DFT results

| formula | symmetry | case | theory | calculated smallest valence-to-conduction band gap at the same k-point [eV] | expt. |
|---|---|---|---|---|---|
| zinc(II) chloride | #33 | (100)-oriented surface, 12.8 Å thick film | LDA | 3.035 | - |
| gallium mononitride | #166 | (11-20)-oriented surface, 9.4 Å thick film | HSE06@PBE | 1.378 | bulk GaN (2H, P63mc): band gap 3.4 eV |
| ordered GaTe0.5Se0.5 | #186 | - | HSE06@PBE | 1.068 | GaTe0.5Se0.5 (alloy, monoclinic, C2/m): band gap 1.8 eV (nanostructure, photoluminescence) |
| Sn4TeS3Se4 | #156 | 2D sheet, 2-layer stack | PBE+D3(BJ) | 0.645 | - |